formula, symmetry, system, measured, method, remark, result
monoclinic Ni3PtGe2Si2, Pm, -, -, GGA-PBE, -, volume 13.8 Å³ per atom
CuAl3, Pm-3m, -, -, LDA, -, bulk modulus 106 GPa
PbCdO2, -, "two-dimensional crystal, biaxial strain ε∥ = -1%", -, rev-vdW-DF2, doubtful, ionization potential 4.15 eV
tetragonal CdCl2, P4_2/mnm, -, -, LDA (VWN), doubtful: it includes the strain energy of another functional's geometry, energy relative to the Pnnm structure 6.18 meV/atom
rhombohedral SnZn2SiO6, R3, -, -, GGA-PBE, -, lowest optical phonon at the zone centre (negative if imaginary) 90.05 cm⁻¹
tetragonal SnZnCu2S4, I-4, "ε = -3% along [001], all other strain components zero", -, GGA-PBEsol, -, "energy relative to the unstrained cell 6.150 meV/atom; uniaxial stress, positive in tension -3.271 GPa"
MnFeNi2P2, Pmn21, -1% uniaxial strain along [100], -, PET-OMat-S (machine-learned potential), -, "energy relative to the unstrained cell 0.551 meV/atom; uniaxial stress, positive in tension -1.579 GPa"
tetragonal CaMnAsBi, I-4m2, cell parameters taken from BaMnAsBi, -, GGA-PBE, -, mean distance to the nearest neighbour 2.984 Å; mean distance from the Ca site to its 12 nearest neighbours 3.635 Å
Co3Cu4Pt, P3m1, -, -, SevenNet-0 (machine-learned potential), -, volume 12.2 Å³ per atom
InHgO, Cmme, -, -, GGA-PBEsol, -, volume 19.8 Å³ per atom
cubic Laves phase Cu2Mg, -, under 5 GPa, Cu2Mg (Fd-3m) at ambient pressure: volume = 14.42 Å³/atom (diffraction), GGA-PBE, -, volume 14.0 Å³ per atom
GaOCl, -, two-dimensional crystal, -, r²SCAN, -, electron affinity 6.67 eV
cubic BiCsO3, Pm-3m, -, -, PET-OMAD-S (machine-learned potential), -, volume 16.1 Å³ per atom
Bi4SeS, Pc, -, -, MACE-MPA-0 (machine-learned potential), doubtful: it relaxed to a cell whose proportions differ from the given one's by over 8%, energy of formation -0.08 eV per atom
orthorhombic ZnBaF4, Cmc2_1, "ε = +1% along [100], all other strain components zero", -, r²SCAN, -, "energy relative to the unstrained cell 0.615 meV/atom; uniaxial stress, positive in tension 1.323 GPa"
rhombohedral WZrLi2O6, R3, -, -, MACE-MPA-0 (machine-learned potential), -, elastic constant C44 79.07 GPa; Poisson's ratio (Hill average) 0.231; longitudinal speed of sound in a polycrystal 6.068 km/s; transverse speed of sound in a polycrystal 3.589 km/s; elastic Debye temperature 527.7 K
triclinic SnZnCu2S3Se, P1, +1.2% uniaxial strain parallel to [010], -, GGA-PBEsol, -, "energy relative to the unstrained cell 0.437 meV/atom; uniaxial stress, positive in tension 0.609 GPa"
tetragonal TaBiSn2O6, P4/mmm, -, -, r²SCAN, -, computed band gap 0.00 eV
La2CoAlO6, P4/mmm, -, -, CHGNet 0.3.0 (machine-learned potential), without LO-TO splitting, top optical phonon 582 cm⁻¹
monoclinic HgCdMg2Te4, Cm, -, -, GGA-PBE, -, volume 35.5 Å³ per atom
hexagonal La4P2O3, P-6m2, -, -, MACE-MPA-0 (machine-learned potential), -, volume 21.8 Å³ per atom
hexagonal Co6MoW, P-6m2, under 2.5 GPa, -, GGA-PBEsol, -, net moment 0.18 μB per atom
alpha-cristobalite GeO2, P4_12_12, +1% uniaxial strain parallel to [110], unstrained GeO2 (P42/mnm): electronic permittivity = 4.1 (in the basal plane); unstrained GeO2 (amorphous): refractive index = 1.61 (at 587.1 nm), GGA-PBEsol, -, lowest optical phonon at the zone centre (negative if imaginary) 68.43 cm⁻¹; mean electronic relative permittivity 2.950; long-wavelength refractive index (mean over directions) 1.718
α-Ti3C2Si, -, -, -, PET-OMAD-S (machine-learned potential), -, energy of formation -0.93 eV per atom